Simulation summary

1. C15 HfZn2 (space group Fd-3m): PBE electronic DOS in a window of about ±0.2 eV centered on the Fermi energy 1.144 states/eV per atom
2. Sr3ZrTi2O9 (space group P4/mmm), +0.8% biaxial strain in the (001) plane: rigid-ion Morse (force field) energy difference ΔE with respect to the unstrained lattice 1.699 meV per atom, average in-plane stress (tensile positive) 2.586 GPa
3. In3Al3P2As4 (space group Cm, No. 8): PET-OMat-S (machine-learned potential) Voigt–Reuss–Hill shear modulus 33.47 GPa, VRH-averaged elastic modulus E 84.76 GPa
4. ordered Zr0.5Ti0.5N (space group P4/mmm, No. 123): PET-OMat-S (machine-learned potential) elastic stiffness coefficient c44 109.5 GPa, Voigt-Reuss-Hill Poisson ratio ν_VRH 0.275, polycrystalline P-wave velocity 8.308 km s⁻¹, transverse sound velocity v_t of the polycrystalline aggregate 4.626 km s⁻¹, θ_D^el 689.1 K
5. ordered Hf0.5Ti0.5Te2 (space group P-3m1, No. 164): optB88-vdW electronic DOS in a window of about ±0.2 eV centered on the Fermi energy 0.393 states/eV per atom
6. spinel CdAl2O4, uniaxial ε_[001] = +1.6%, ε_⊥ = 0: PBEsol calculated direct band gap 2.652 eV
7. Ta6NbC7 (space group R-3m, No. 166), external pressure of 6 GPa: r2SCAN electronic DOS in a window of about ±0.4 eV centered on the Fermi energy 0.299 states/eV per atom
8. W2Si3C5 (space group P3m1, No. 156): revTPSS (remark: doubtful: it includes the strain energy of another functional's geometry) formation enthalpy 0.15 eV atom⁻¹
9. ordered Mg0.5Zn0.5O (space group R-3m, No. 166), -1% strain applied along the [0001] axis: PBEsol+D3(BJ) calculated band gap 2.85 eV [experiment: Mg0.5Zn0.5O (alloy): band gap 4.5 eV (film)]
10. alpha-MnS (space group Fm-3m, No. 225): HSE06 (remark: not the ground state) magnetization M 2.50 μB/atom
11. CaCo2Zn9 (space group P6/mmm), -1.2% biaxial strain in the (0001) plane: PBEsol perpendicular strain ε_⊥ along the (0001) normal 1.897 %
12. WC-type NbN (space group P-6m2): PBEsol elastic stiffness coefficient c33 800.5 GPa, elastic stiffness coefficient c44 232.1 GPa, Voigt-Reuss-Hill Poisson ratio ν_VRH 0.230, polycrystalline P-wave velocity 8.816 km s⁻¹, transverse sound velocity v_t of the polycrystalline aggregate 5.223 km s⁻¹, θ_D^el 778.2 K [experiment: NbN (hexagonal epsilon-NbN, P63/mmc): Poisson's ratio 0.272 (ceramic, 300 K, ultrasonic interferometry), longitudinal speed of sound 8.77 km/s (ceramic, 300 K, ultrasonic interferometry), transverse speed of sound 4.91 km/s (ceramic, 300 K, ultrasonic interferometry), Debye temperature 738 K (ceramic, 300 K, from elastic constants, ultrasonic interferometry)]